Q: What does r2SCAN give for cubic MgO2 (Pa-3, #205)?
A: The modulus of rigidity is 94 GPa and the Young's modulus is 231 GPa.

Task: estimate the r2SCAN result for α-ZnSO4.
Answer: crystallographic density Dx 3.92 g/cm³ and energy above the convex hull of competing phases -49 meV atom⁻¹
In experiments on ZnSO4 (Pnma), the density is 3.8 g/cm³.

Task: estimate the PBEsol result for CuZr4Sn3Te4 (P-42m).
Answer: crystallographic density Dx 7.93 g/cm³, energy above the convex hull of competing phases 40 meV atom⁻¹ and electronic density of states at the Fermi level N(EF) 0.44 per eV per atom

Q: What does r²SCAN+U give for triclinic Sr7GdMn8Se8O48 (P1, #1) (remark: the magnetic order is undecided)?
A: The largest atomic magnetic moment is 6.86 Bohr magnetons, the magnetization is 0.18 T and the min(E_non-FM) − EFM is -1 meV per magnetic atom.

Task: estimate the r2SCAN result for a (2-1-13)-oriented rhombohedral CaGeO3 surface (R-3, #148).
Answer: ionization potential 5.96 eV

Task: estimate the TASK result for monoclinic Zr2TeO6 (P2_1/c, #14).
Answer: calculated difference between the minimum direct gap and the fundamental gap with the TASK functional 0.02 eV

Task: estimate the r2SCAN result for orthorhombic Ta2WC3 (Pnma, #62).
Answer: E_f -0.46 eV per atom

Q: What does r2SCAN give for cubic NbWRe2 (Fm-3m, #225)?
A: The crystallographic density Dx is 17.11 g/cm³, the energy of cohesion is 7.53 eV per atom and the electronic density of states at the Fermi level N(EF) is 0.608 per eV per atom.

Task: estimate the r²SCAN+rVV10 result for rhombohedral Tl3Nb2Se4 (R-3m, #166).
Answer: calculated bandgap energy 0.00 eV

Task: estimate the r2SCAN result for NaCaZrNbO6 (P21).
Answer: modulus of rigidity 86 GPa and Young's modulus 215 GPa

Q: What does r²SCAN+rVV10 give for monoclinic Cs5YBi4Te10 (C2/m, #12)?
A: The cell volume per atom is 40.2 Å^3/atom.

Q: What does r2SCAN give for triclinic Mo6Se7 (P1, #1)?
A: The modulus of rigidity is 18 GPa and the Young's modulus is 45 GPa.

Task: estimate the r2SCAN result for ScGaAl2O6 (Pna21).
Answer: B0 174 GPa

Task: estimate the r²SCAN+rVV10 result for tetragonal Cs2NaTaTe4 (P4_2/nnm, #134).
Answer: crystallographic density Dx 4.88 g/cm³, energy above the convex hull of competing phases 64 meV atom⁻¹ and energy of cohesion 3.53 eV per atom

Task: estimate the r²SCAN+U result for tetragonal Bi2CoO4 (P-42_1c, #114).
Answer: B0 53 GPa

Task: estimate the r2SCAN result for orthorhombic MnFeIr2 (Cmcm, #63).
Answer: largest atomic magnetic moment 3.49 Bohr magnetons, magnetization 0.07 T, magnitude of the spin polarisation P at the Fermi energy 31 % and min(E_non-FM) − EFM -47 meV per magnetic atom

Q: What does r²SCAN+rVV10 give for a (010)-oriented orthorhombic Li3Ba3Lu2ScO9 surface (C222_1, #20)?
A: The VBM depth below vacuum (semi-local functional) is 2.44 eV and the semilocal EA is -0.79 eV.

Task: estimate the r2SCAN result for tetragonal Ta2Fe3Co4Pd9 (P4/mmm, #123).
Answer: B0 194 GPa

Task: estimate the r2SCAN result for a (001)-oriented tetragonal ZrCoGaAl4 surface (P4/mmm, #123) (no spin).
Answer: surface energy per unit area 1.42 J m-2

Q: What does r²SCAN+U give for rhombohedral Cr2W2O9 (R-3c, #167)?
A: The total magnetic moment per atom is 0.00 μ_B/atom.

Q: What does r2SCAN give for hexagonal CsTiVW7Si18N36 (P-6m2, #187)?
A: The total magnetic moment per atom is 0.00 μ_B/atom.

Q: What does r2SCAN give for a (10-1)-oriented monoclinic Ca4Nb2O9 surface (P2_1/c, #14)?
A: The surface energy per unit area is 1.13 J m-2.

Task: estimate the r2SCAN result for TaW8 (R-3).
Answer: crystallographic density Dx 18.94 g/cm³, energy above the convex hull of competing phases 1 meV atom⁻¹, energy of cohesion 8.02 eV per atom and electronic density of states at the Fermi level N(EF) 0.34 per eV per atom

Q: What does PBE0 give for a neutral oxygen vacancy defect in monoclinic TlNbO4 (P2/c, #13)?
A: The change in net spin moment caused by a single vacancy is 0.00 Bohr magnetons.

Task: estimate the r2SCAN result for triclinic RbTl3Ca8CoTa9NbSbO39 (P1, #1) (remark: the magnetic order is undecided).
Answer: largest atomic magnetic moment 2.75 Bohr magnetons, magnetization 0.05 T and min(E_non-FM) − EFM 0.0 meV per magnetic atom

Q: What does RPBE give for the (10-11) surface of LiIrPt3Zn3 (R-3m)?
A: The E_ads(C) from RPBE is 2.08 eV.

Task: estimate the HSE06 result for hexagonal TiSn2 (P6_222, #180).
Answer: crystallographic density Dx 7.69 g/cm³ and energy above the convex hull of competing phases 87 meV atom⁻¹

Q: What does r2SCAN give for GdAg9Au17 (Cm)?
A: The cell volume per atom is 17.8 Å^3/atom.

Task: estimate the r²SCAN+rVV10 result for BiIn2O3F3 (P21212).
Answer: energy above the convex hull of competing phases 30 meV atom⁻¹

Q: What does r²SCAN+rVV10 give for rhombohedral AlB (R3m, #160)?
A: The modulus of rigidity is 82 GPa and the Young's modulus is 204 GPa.

Q: What does r2SCAN give for cubic CaGa2O4 (Fd-3m, #227)?
A: The cell volume per atom is 11.7 Å^3/atom.
Experimentally, CaGa2O4 (P21/c) has a volume of 13.29 Å³/atom (diffraction).

Task: estimate the HSE06 result for CdZn6O7 (R3).
Answer: total magnetic moment per atom 0.00 μ_B/atom